Q: What does DFT (PBEsol) give for tetragonal Al3BN2P2 (P-4m2) (at 8 GPa)?
A: The cell volume per atom is 12.2 Å³ per atom.

Task: estimate the r2SCAN meta-GGA result for tetragonal PtRh2Zn (I4/mmm).
Answer: phonon-induced electrical resistivity parallel to the basal plane at 300 K 51.29 μΩ-cm, ρ_c (phonon-limited, 300 K) 54.87 μΩ-cm, λ_ep 0.422 and electronic MFP λ_e (T = 300 K) 4.617 nm

Task: estimate the r2SCAN meta-GGA result for tetragonal Cu2ZnSnS4 (copper zinc tin sulphide) (I-4) ((001)-plane biaxial strain: -2.4%).
Answer: lowest ω_opt(Γ) (< 0 if imaginary) 77.73 cm^-1, κ_l,avg (300 K) 11.10 W/(m K), in-plane (⊥ c) lattice thermal conductivity at 300 K 10.71 W/(m K), c-axis lattice thermal conductivity at 300 K 11.87 W/(m K) and orientation-averaged phonon thermal conductivity at 300 K for isotopically pure material 11.27 W/(m K)
In experiments on unstrained Cu2ZnSnS4 (I-4), the thermal conductivity is 4.72 W/(m K) (300 K) and the thermal conductivity is 5.1 W/(m K) (single crystal, 295 K, 3-omega method).

Task: estimate the DFT (PBEsol) result for Rh3Au (Pm-3m).
Answer: enthalpy of mixing ΔH_mix with respect to pure Fm-3m gold and Fm-3m rhodium 194.1 meV atom⁻¹, Poisson's ratio (Voigt–Reuss–Hill average) 0.329, speed of sound (longitudinal, polycrystalline) 5.146 km/s, polycrystalline shear wave velocity 2.597 km/s and Debye temperature from elastic constants 356.6 K

Task: estimate the r2SCAN meta-GGA result for tetragonal SiO2 (silicon(IV) oxide) (I-42d) (uniaxial strain ε = +3% along [110]) (remark: without LO-TO splitting).
Answer: highest optical phonon frequency at Γ 1142 cm^-1
In the lab, unstrained SiO2 (rutile (stishovite), P42/mnm) shows a highest zone-centre phonon of 967 cm⁻¹ (Raman scattering).

Task: estimate the r2SCAN meta-GGA result for rhombohedral TiSn2S3Se3 (R3) (remark: doubtful: it includes the strain energy of another functional's geometry).
Answer: heat of formation -0.72 eV atom⁻¹

Task: estimate the HSE06+D3(BJ) result for monoclinic In3BiSe6 (Pm) (at the lattice parameters of BiSb3Se6).
Answer: calculated energy gap 1.03 eV

Task: estimate the HSE06 hybrid DFT result for trigonal RuTi2 (P-3m1).
Answer: magnetic moment 0.49 μB per atom

Task: estimate the HSE06 hybrid DFT result for Mg5S2Te3 (I-4m2).
Answer: calculated energy gap 3.12 eV

Q: What does PET-OMAD-S (machine-learned potential) give for AlTa3C2 MAX phase (uniaxially strained by +1.5% along [1-100], zero transverse strain) (remark: without LO-TO splitting)?
A: The highest optical phonon frequency at Γ is 648 cm^-1.

Q: What does DFT (PBEsol) give for orthorhombic In5Sb3S3 (Pmm2) (at the lattice parameters of In5Sb3Se3)?
A: The lowest ω_opt(Γ) (< 0 if imaginary) is 27.76 cm^-1.

Q: What does PET-OMAD-S (machine-learned potential) give for tetragonal Al2Pd (I4/mmm) (remark: without LO-TO splitting)?
A: The highest optical phonon frequency at Γ is 400 cm^-1.